Computed values

1. orthorhombic NiRuSr (Imma, no. 74): vdW-DF3-opt1 mean density of states in a window of roughly ±0.2 eV centred on E_F 0.992 states/eV per atom
2. tetragonal Al₃P₂Sb (I4̄m2, no. 119), (001) biaxial strain, ε = -2%: SOGGA volume 22.5 Å^3/atom
3. trigonal Al₅As₃InP₃ (P3m1, no. 156), (0001) biaxial strain, ε = -1%: PBEsol lowest zone-center optical phonon frequency (negative if imaginary) 36.35 1/cm
4. hexagonal Au₃InSb (P6̄m2, no. 187): WC volume 21.9 Å^3/atom
5. BaP2B2O7 (R-3m): r2SCAN density ρ 3.807 g/cm^3, mean nearest-neighbour distance 1.610 angstrom, unit cell dimension a 4.818 angstrom, unit-cell edge length c 21.67 angstrom, average nearest-neighbor distance at the 3-coordinate P site 1.636 angstrom
6. cubic AgCaSbSr (F4̄3m, no. 216): PBEsol polycrystalline longitudinal sound velocity 3.759 km s⁻¹, aggregate shear-wave velocity V_S 2.179 km s⁻¹, Debye temperature (elastic) 237.7 K
7. trigonal ordered Hf₀.₂Ti₀.₈S₀.₈Se₁.₂ (P3m1, no. 156), under uniaxial strain of -2.4% in the [11̄00] direction: rVV10 mean density of states in a window of roughly ±0.4 eV centred on E_F 0.369 states/eV per atom, E_strained − E_unstrained 4.158 meV per atom, tension-positive uniaxial stress -2.547 GPa
8. cubic CaF₂ (Fm3̄m, no. 225), under uniaxial strain of -2.25% in the [111] direction, other dimensions fixed: PBEsol E_strained − E_unstrained 3.657 meV per atom, tension-positive uniaxial stress -3.200 GPa
9. trigonal AsNbO₆Sn (P312, no. 149): PBEsol lowest zone-center optical phonon frequency (negative if imaginary) -136.5 1/cm
10. Pt2AsTe (P-6m2): PBEsol volume 19.6 Å^3/atom
11. cubic Ba₂CrO₆Sb (Fm3̄m, no. 225), (111) biaxial strain, ε = -0.75%: PBEsol+DMFT highest long-lived on-site d-electron moment in the paramagnetic (PM) phase 2.945 μ_B, largest instantaneous d-electron local moment 3.075 μ_B
12. rhombohedral ordered Ti₀.₂Zr₀.₈ (R3̄m, no. 166): r2SCAN volume 21.8 Å^3/atom
13. BaCaZn2Sn2 (P-3m1): PBEsol (remark: doubtful) Drude plasma energy ħω_p along the c axis 2.482 eV, c-axis resistivity–mean free path product 46.23 10⁻¹⁶ Ω m²
14. tetragonal AuC₂K (P4₂/mmc, no. 131), (001) biaxial strain, ε = +2.4%: PBEsol lowest zone-center optical phonon frequency (negative if imaginary) 21.23 1/cm, mean clamped-ion dielectric constant 4.077, mean long-wavelength refractive index 2.019, birefringence Δn (n_e − n_o) -0.300
15. monoclinic AcCuF₆ (C2/m, no. 12), at a pressure of 7.5 GPa: SevenNet-0 (machine-learned potential) highest phonon frequency at q = 0 for the cell used in the calculation 561.6 1/cm
16. tetragonal NiPd₂Ti (P4/mmm, no. 123): vdW-DF2 calculated VBM–CBM gap 0.00 eV
17. YGeTe3 (P-31m): r²SCAN+D3(BJ) heat of formation -0.89 eV/atom
18. wurtzite AsGa, (112̄0) biaxial strain, ε = -0.5%: LDA E_strained − E_unstrained 0.589 meV per atom, average in-plane normal stress (+ tensile, − compressive) -0.809 GPa
19. rhombohedral As₂Ga₆InP₅ (R3m, no. 160): PET-OMat-S (machine-learned potential) volume 22.4 Å^3/atom
20. tetragonal Ag₅Al (P4/mmm, no. 123), at a pressure of 6 GPa: HISS volume 16.3 Å^3/atom
21. trigonal Al₄Ga₂N₃P₃ (P3m1, no. 156): PBEsol B_0 118 GPa
22. monoclinic ordered SrSe₀.₆S₀.₂Te₀.₂ (Cm, no. 8): PET-MAD-S 1.6 (machine-learned potential) Hill shear modulus 28.37 GPa, Young's modulus E in the Hill approximation 69.89 GPa, highest phonon frequency at q = 0 for the cell used in the calculation 204.5 1/cm, mixing energy relative to Sr₅Se₄Te and Sr₅S₄Te in the I4/m structure 3.586 meV per atom, Voigt-Reuss-Hill Poisson ratio ν_VRH 0.232, polycrystalline longitudinal sound velocity 4.294 km s⁻¹
23. Th2N2Se (P-3m1), -2% uniaxial strain along [1-100]: r2SCAN E_strained − E_unstrained 3.769 meV per atom, tension-positive uniaxial stress -2.931 GPa
24. tetragonal AcAlO₄Sr (I4mm, no. 107): r²SCAN+D4 electron effective mass m* 0.54 m_e
25. trigonal Se (P3₁21, no. 152), shear strain of +2.25% between the [112̄0] and [0001] directions: rev-vdW-DF2 (remark: doubtful: the differences between the cells may be largely numerical noise or rounding) lattice thermal conductivity at room temperature, averaged over x, y and z 2.704 W m-1 K-1, in-plane (⊥ c) lattice thermal conductivity at room temperature 1.679 W m-1 K-1, κ_ph ∥ c at room temperature 4.753 W m-1 K-1, isotropic average of the lattice thermal conductivity tensor at room temperature in the absence of isotopic disorder 2.754 W m-1 K-1; vs experimental value: unstrained Se (P3121): thermal conductivity = 2.04 W/(m K) (300 K); unstrained Se (gray (trigonal), P3121): thermal conductivity = 4.52 W/(m K) (along c, 298 K); unstrained Se (gray, P3121): thermal conductivity = 1.31 W/(m K) (in the basal plane, 300 K)
26. A-La₂O₃, under uniaxial strain of +3% in the [112̄0] direction: PBEsol volume 16.1 Å^3/atom; vs experimental value: unstrained La2O3 (Ia-3): volume = 18.62 Å³/atom (diffraction)
27. orthorhombic GeHfO₄ (Cmmm, no. 65), at a pressure of 5 GPa: MS-B86bl volume 10.8 Å^3/atom; vs experimental value: GeHfO4 (I41/a) at ambient pressure: volume = 10.34 Å³/atom (diffraction)
28. tetragonal Co₂FeNPt (P4/mmm, no. 123): r2SCAN calculated VBM–CBM gap 0.00 eV
29. monoclinic Pb₃S₃SeSn (Cm, no. 8): HSE06 (remark: doubtful: it includes the strain energy of another functional's geometry) mixing energy relative to Pb₄S₃Se and Sn₄S₃Se in the C2/m structure 8.600 meV per atom
30. hexagonal AlHfNi₆ (P6̄m2, no. 187): HSE06 volume 11.9 Å^3/atom
31. trigonal GeSSe (P3̄m1, no. 164), cell parameters taken from HfSSe: rVV10 lowest zone-center optical phonon frequency (negative if imaginary) 20.15 1/cm
32. Sn3HgPb2S6 (P-31m): PBEsol heat of formation -0.36 eV/atom